crystal, space group, case, functional, remark, result, experimental value
GeSe2, "P4_12_12, No. 92", -, r2SCAN, -, cell volume per atom 27.9 Å3/atom, -
SnPbSeTe, "R3m, No. 160", -, HISS, -, theoretical direct band gap 0.528 eV, -
Cs2LiCrH6, P-3m1, on the lattice of Rb2LiCrH6, MS2, -, max. atomic spin moment m_s 2.655 Bohr magnetons, -
BaMgIn3, I-4m2, at 3 GPa, PET-OMAD-S (machine-learned potential), -, cell volume per atom 26.6 Å3/atom, -
rhombohedral AgBiSe2, "R-3m, No. 166", under an applied pressure of 6 GPa, HSE06, -, cell volume per atom 22.9 Å3/atom, AgBiSe2 (R-3m) at ambient pressure: volume = 24.77 Å³/atom (diffraction)
BaZrO3, "I4/mcm, No. 140", strained +4.5% in shear between [110] and [001], HSE06+BSE, -, BSE refractive index at 589 nm 2.242, -
Ti2Co5NiAl4, I4/mmm, -, OFR2, -, formation energy -0.56 eV atom⁻¹, -
KScS2, "P6_3/mmc, No. 194", -, MACE-MPA-0 (machine-learned potential), without LO-TO splitting, ω_max(Γ) 371 cm^-1, -
YLiO2, "P6_3/mmc, No. 194", -, TASK, -, E_onset (α = 10 μm⁻¹) 6.697 eV; optical reflectance for 589 nm light 6.339 %; n(589 nm) 1.673; extinction coefficient at 589 nm 0.000; n(193 nm) 2.103; extinction coefficient at 193 nm 0.093, -
ordered Cd0.125Hg0.125Zn0.75Te, "Cm, No. 8", -, HSE06, -, theoretical energy band gap 1.52 eV, -
RbTlAg2Te2, "P-3m1, No. 164", -, r2SCAN, -, cell volume per atom 32.3 Å3/atom, -
KBiHf2O6, "R3, No. 146", -, PBEsol, -, arithmetic mean of the Voigt and Reuss shear moduli 75.29 GPa; VRH-averaged elastic modulus E 187.6 GPa; C11 244.6 GPa; C12 95.51 GPa; C13 65.01 GPa, -
C7H5P, "Pc, No. 7", -, HISS+SOC, -, theoretical energy band gap 3.73 eV, -
Ga4Al4Te3SeS4, P3m1, "-4.5% uniaxial strain along [11-20], other dimensions held", rev-vdW-DF2, -, effective mass of electrons 0.44 mₑ, -
La2RhPt3Pb4, "P-4m2, No. 115", -, PBEsol, -, formation energy -0.48 eV atom⁻¹, -
Ca2BiNbO6, C2/m, -2% uniaxial strain along [010], r2SCAN, doubtful, effective mass of electrons 0.50 mₑ, -
InAl3O6, C2/m, -, r2SCAN, -, mass per unit volume 4.516 g/cm3; nearest-neighbor distance averaged over all atoms 1.827 Å; a-axis lattice constant 10.68 Å; unit-cell parameter b 3.181 Å; lattice parameter c 6.639 Å; conventional unit cell angle β 108.1 degrees, -
In2TiF6, "C2/m, No. 12", -, r2SCAN, -, hole conductivity effective mass (directional harmonic mean) 0.694 mₑ; median ħω of optical transitions 5.363 eV, -
ordered PtSe0.125S0.875, "P1, No. 1", uniaxially strained by -0.8% along [010], HSE06, -, a-axis lattice constant 6.469 Å; unit-cell parameter b 6.431 Å; lattice parameter c 6.648 Å; mass per unit volume 11.19 g/cm3; nearest-neighbor distance averaged over all atoms 2.321 Å; shortest S–neighbor distance in the first coordination shell 2.296 Å, -
VAu3, "Pm-3m, No. 221", -, LDA, -, magnetization M 0.83 μ_B/atom, -
ordered Si0.5Ge0.25Sn0.25, "P2/m, No. 10", -, r2SCAN-L, -, cell volume per atom 24.2 Å3/atom, -
Ta5Al, "C2/m, No. 12", under an applied pressure of 6 GPa, AM05, -, DOS near E_F (about ±0.2 eV) 0.802 states/eV per atom, -
LaFe2CoC, "P4/mmm, No. 123", -, HSE06, doubtful: the cell isn't fully relaxed, theoretical energy band gap 0.00 eV, -
Co3Ge, "P6_3/mmc, No. 194", -, r2SCAN+rVV10, -, DOS near E_F (about ±0.2 eV) 0.914 states/eV per atom; spin polarization ratio near the Fermi energy -52.98 %; max. atomic spin moment m_s 1.512 Bohr magnetons, -